Calculated properties

VSnS4 [Cmmm, No. 65], P = 2 GPa by DFT (PBEsol) -> d_max from S to its first coordination shell 2.863 angstrom, volume strain ε_V -2.160 %
LiAsF6 [R-3, No. 148] by PBE0@PBE -> theoretical energy band gap 8.36 eV
Sc3InGa2N6 [P3m1], -3.6% biaxial strain in the (0001) plane, other dimensions held by r2SCAN meta-GGA -> theoretical energy band gap 1.26 eV
GeSe2O6 [P2_1/c, No. 14] by DFT (PBE) -> cell volume per atom 14.9 Å^3/atom
Sr2HfPbO6 [Amm2, No. 38] by DFT (PBE) -> theoretical energy band gap 1.10 eV
Na4FeO3 [Cc, No. 9] by r2SCAN meta-GGA -> shortest Fe–neighbor distance in the first coordination shell 1.859 angstrom, d_max from Fe to its first coordination shell 1.883 angstrom
InBPAs [R3m] by DFT-LDA -> formation enthalpy 0.11 eV/atom
RhPtCu6 [P-6m2, No. 187], biaxially strained by +1% in the (10-10) plane by DFT (PBEsol) -> electronic DOS in a window of about ±0.2 eV centered on the Fermi energy 0.576 states/eV per atom
Ba2ZrTiO6 [Pmm2], at 6 GPa by MACE-MPA-0 (machine-learned potential) -> cell volume per atom 13.9 Å^3/atom
ZrMo2O8 [P-3m1, No. 164], biaxially strained by -0.75% in the (0001) plane by HSE06@PBE -> theoretical energy band gap 4.91 eV
Li2Ce [Fd-3m, No. 227] by SevenNet-l3i5 (machine-learned potential) -> B_0 19 GPa
ReSSe [P-3m1], +2% biaxial strain in the (0001) plane, other dimensions held by PBE+D3(BJ) (remark: doubtful) -> energy relative to the unstrained structure 6.432 meV per atom
Sc2Se2Te, sheet, +1.2% biaxial strain in its plane by HSEsol -> theoretical energy band gap 1.84 eV
W2SeTe3 [P3m1] by MACE-MPA-0+D3(BJ) (machine-learned potential) -> cell volume per atom 23.4 Å^3/atom
ZrO2 [Pca2_1, No. 29], biaxially strained by +1% in the (001) plane by r2SCAN meta-GGA -> cell volume per atom 11.6 Å^3/atom; vs lab value: unstrained ZrO2 (Pca21): volume = 11.28 Å³/atom (diffraction)
ordered Si0.5Ge0.5 [Pm, No. 6] by HSEsol -> theoretical minimum direct band gap 1.060 eV
AuGaOSe [Pmm2, No. 25], P = 2 GPa by r²SCAN+D4 -> theoretical energy band gap 0.00 eV
α′-Ag3In [Pm-3m, No. 221] by DFT (PBEsol) -> cell volume per atom 17.7 Å^3/atom; vs lab value: volume = 17.79 Å³/atom (diffraction)
Al2SiO5 [Cmcm, No. 63] by RPBE -> theoretical energy band gap 5.81 eV; vs lab value: Al2SiO5 (Pnma): band gap = 9.1 eV (single crystal, XPS valence edge plus core-level electron energy loss onset)
Ba2FeNbO6 [P4/mmm, No. 123] by CHGNet 0.3.0 (machine-learned potential) -> cell volume per atom 14.0 Å^3/atom
TiCl2 [P-3m1, No. 164], P = 1 GPa by PBE+D3(BJ) -> volume strain ε_V -3.003 %
SnSi3Ge4 [Cm] by DFT (PBE) -> cell volume per atom 23.9 Å^3/atom
La2NiO4 [Fmmm, No. 69], +1.5% shear deformation between [110] and [001] by PET-OMat-S (machine-learned potential) -> energy relative to the unstrained structure 0.618 meV per atom, shear stress 0.975 GPa
PtTeSe [P3m1] by rev-vdW-DF2 -> mass density 9.840 g/cm3, average nearest-neighbour interatomic distance 2.625 angstrom, unit cell dimension a 3.942 angstrom, unit cell dimension c 5.037 angstrom, avg. NN distance at the Pt site (6 neighbors) 2.636 angstrom